First-principles data

With DFT-PBEsol, we obtain for CsIBr in Cm, monoclinic a polycrystalline shear modulus in the Voigt-Reuss-Hill approximation of 2.07 GPa, a VRH Young's modulus of 5.72 GPa, an ω<sub>max</sub>(Γ) of the simulation cell of 183.6 1/cm, a formation energy referenced to the C2/m phases of CsBr<sub>2</sub> and CsI<sub>2</sub> of -0.733 meV/atom, a Voigt-Reuss-Hill Poisson ratio ν<sub>VRH</sub> of 0.382 and a v<sub>L</sub> (polycrystal) of 1.699 km/s.
Calculations on a (1 0 0) slab of WCoPt<sub>2</sub> in I4/mmm, tetragonal (7.5 Å slab) with DFT-PBEsol yield a DOS near E<sub>F</sub> (about ±0.2 eV) of 1.095 states/eV per atom, a spin polarization around the Fermi energy of -40.95 % and a largest single-site spin moment (m<sub>max</sub>) of 1.183 Bohr magnetons.
With PET-OMat-S+D3(BJ) (machine-learned potential), we obtain for a (0 1 0) slab of orthorhombic EuI<sub>2</sub> in Pbca, orthorhombic (14.8 Å slab) a surface energy γ of 0.31 J m-2.
With r2SCAN+rVV10, we obtain for a substitutional Se impurity at the Ta site in Ba<sub>3</sub>SrTa<sub>2</sub>O<sub>9</sub> in P-3m1, trigonal (1 in every 4 substituted) a total spin moment m<sub>s</sub> of the cell of 1 Bohr magnetons and a largest single-site spin moment (m<sub>max</sub>) of 0.172 Bohr magnetons.
Calculations on the (100) surface of IrSi in P21/c (4.2 Å film) with DFT-PBEsol yield a work function of 5.22 eV. As measured, IrSi (Pnma) has a work function of 5.08 eV (photoemission in UHV).
With vdW-DF2, we obtain for La substituting for Sr in Ba5Sr4Ca4 in P-1 (1 in 8) (remark: doubtful: it includes the strain energy of another functional's geometry) a ΔE<sub>sub</sub> of 0.19 eV.
With GAM, we obtain for a substitutional Ga impurity at the Ge site in CaNiAgGe in P4/nmm, tetragonal (1 in every 8 substituted) a DOS near E<sub>F</sub> (about ±0.4 eV) of 0.607 states/eV per atom.
Calculations on a neutral vanadium-on-Mg antisite in Mg<sub>3</sub>VO<sub>4</sub> in Pm-3m, cubic (32-atom cell, chemical potentials of the pure elements) with DFT (r2SCAN) yield a formation enthalpy of 1.65 eV.